Simulation summary

r²SCAN predicts that ordered Sc₀.₅Ga₀.₅N (R-3m) has a computed band gap of 1.85 eV.
RPBE predicts that titanium dioxide (TiO₂) (P4₂/nmc) has a mean atomic volume of 10.8 Å³ per atom. In experiments on TiO2 (P42/mnm), the volume is 10.39 Å³/atom (diffraction).
PBE+U predicts that strontium cobalt tin oxide (Sr₅CoSn₃O₁₂) (Cm) has an E_f of -2.58 eV/atom.
GGA-PBE predicts that the Ti-Ni-In compound Ti₂Ni₂In (P4₂/mnm) has a net magnetization of 0.00 μB per atom.
SevenNet-l3i5 (machine-learned potential) gives Ge₂Sc₂STe₄ (Cm) a mean atomic volume of 28.3 Å³ per atom.
GGA-PBEsol predicts that PtGeSSe (P4mm) has a ρ of 8.907 g/cm^3, an average distance from each atom to its closest neighbor of 2.560 angstrom, a cell length a of 3.708 angstrom, a length of lattice vector c of 5.135 angstrom and an average of the 3 shortest interatomic distances from the Pt site of 2.586 angstrom.
GGA-PBEsol predicts that HfSnGeSi₃N₈ (Pm) (remark: doubtful) has a directional harmonic mean hole mass ⟨1/m_h*⟩⁻¹ of 1.577 m0.
PBE+D3 predicts that β-quartz silica (+1.6% biaxial strain parallel to (0001), zero out-of-plane strain) has a computed direct band gap of 5.722 eV. Experiment gives unstrained SiO2 (P42/mnm) an optical gap of 8.75 eV (single crystal, 290 K, optical absorption threshold).
r²SCAN gives silver zinc hydride (AgZnH₂) (P4/mmm) a mean atomic volume of 11.5 Å³ per atom.
PBE0 gives cubic lead titanate (Pm-3m) (Pmmm prior to relaxation) a computed band gap of 3.43 eV.
LDA predicts that NaCl-type tin selenide has a ρ of 6.403 g/cm^3, an average distance from each atom to its closest neighbor of 2.948 angstrom, a cell length a of 5.897 angstrom and an average of the 6 shortest interatomic distances from the Sn site of 2.948 angstrom. As measured, SnSe (Fm-3m) has a = 6.02 Å (halite, 298 K). As measured, SnSe (Pnma) has a density of 6.18 g/cm³ (theoretical (fully dense) density).
MACE-MPA-0 (machine-learned potential) predicts that Na₂Nb₂O₃Se₃ (R3) (remark: without LO-TO splitting) has a highest optical phonon frequency at Γ of 532 cm^-1.
GGA-PBEsol predicts that the Fe-Co-Pt-Pd compound Fe₃Co₄PtPd₄ (Pmm2) has a near-Fermi-level density of states (DOS, window half-width ≈ 0.4 eV) of 0.829 states/eV per atom, a spin polarisation of the electronic states near the Fermi level of -55.87 % and a largest single-site spin moment (m_max) of 2.935 μ_B.
GGA-PBE gives scandium lead niobium oxide (ScPb₂NbO₆) (Amm2) a mean atomic volume of 14.4 Å³ per atom.
r²SCAN predicts that ilmenite-type cadmium metastannate has a ρ of 7.070 g/cm^3, an average distance from each atom to its closest neighbor of 2.092 angstrom, a cell length a of 5.490 angstrom, a length of lattice vector c of 15.07 angstrom and a shortest interatomic distance involving Sn of 2.056 angstrom. In the lab, it shows a = 5.453, c = 14.96 Å (ilmenite, 298 K). In the lab, CdSnO3 (perovskite type, Pnma) shows a density of 7.615 g/cm³ (X-ray cell volume).
GGA-PBE predicts that ordered AlSb₀.₇₅As₀.₂₅ (P-43m) has a mean atomic volume of 28.5 Å³ per atom.
PBE0@PBE predicts that SnGe₂N₄ (R3m) has a computed direct band gap of 2.502 eV.
r²SCAN gives BaSrZrTiO₆ (F-43m) ((001)-plane biaxial strain: -2%) a mean atomic volume of 13.1 Å³ per atom.
Stillinger-Weber (force field) predicts that CdHgSTe (R3m) (1.5 GPa) has a lowest optical phonon frequency at Γ (imaginary shown as negative) of 56.16 cm^-1.
r²SCAN gives TiMoN2 (P4/mmm) a near-Fermi-level density of states (DOS, window half-width ≈ 0.2 eV) of 0.551 states/eV per atom and an avg. Fermi velocity v_F of 5.554 10⁵ m/s.
LDA predicts that SnZnSeTe (R3m) (remark: doubtful: it includes the strain energy of another functional's geometry) has an E_f of -0.28 eV/atom.
SCAN gives gallium antimonide (GaSb) a mean atomic volume of 28.7 Å³ per atom.
rev-vdW-DF2 predicts that vanadium tin platinum selenide (VSnPtSe₆) (P3m1) (+2% biaxial strain parallel to (0001), zero out-of-plane strain) has a near-Fermi-level density of states (DOS, window half-width ≈ 0.2 eV) of 0.420 states/eV per atom, a spin polarisation of the electronic states near the Fermi level of 72.97 %, a largest single-site spin moment (m_max) of 1.503 μ_B, a ΔE vs. the undeformed cell of 8.149 meV/atom and an average in-plane stress (σ_xx + σ_yy)/2 (tensile > 0) of 2.822 GPa.
GGA-PBE predicts that InAlPAs (P3m1) has a mean atomic volume of 24.9 Å³ per atom.
GGA-PBE predicts that the Hf-V-Ni compound HfV₂Ni₉ (R-3m) has a net magnetization of 0.07 μB per atom.
PET-OMat-S (machine-learned potential) predicts that In₃AlN₃Sb (Pmm2) (sheared by +1.2% between the [100] and [001] axes) has a ΔE vs. the undeformed cell of 0.476 meV/atom and a shear component of the stress tensor of 0.609 GPa.
MACE-MPA-0+D3(BJ) (machine-learned potential) predicts that barium aluminum zirconium oxide (BaAl₂ZrO₆) (R32) has a mean atomic volume of 11.0 Å³ per atom.
GGA-PBE predicts that tricobalt tetrasulfide (Co₃S₄) (Fd-3m) (uniaxial strain ε = +0.75% along [001]) has a near-Fermi-level density of states (DOS, window half-width ≈ 0.4 eV) of 0.613 states/eV per atom.
r²SCAN gives ordered In₀.₄Ga₀.₆P (R3m) a directional harmonic mean hole mass ⟨1/m_h*⟩⁻¹ of 0.253 m0.
SevenNet-l3i5 (machine-learned potential) predicts that Tl₁₂NFBr₈ (P4/m) (sheared by +4.5% between the [001] and [100] axes) has a ΔE vs. the undeformed cell of 1.183 meV/atom and a shear component of the stress tensor of 0.242 GPa.
GGA-PBEsol gives L10 TiGa a C13 of 98.19 GPa, a C33 of 200.9 GPa, a C44 of 118.1 GPa, an isotropic Poisson ratio (VRH) of 0.254, a v_L (polycrystal) of 5.984 km/s and a polycrystalline shear wave velocity of 3.437 km/s.
MS2 predicts that B2 TiRu has a near-Fermi-level density of states (DOS, window half-width ≈ 0.2 eV) of 0.237 states/eV per atom and an avg. Fermi velocity v_F of 6.636 10⁵ m/s.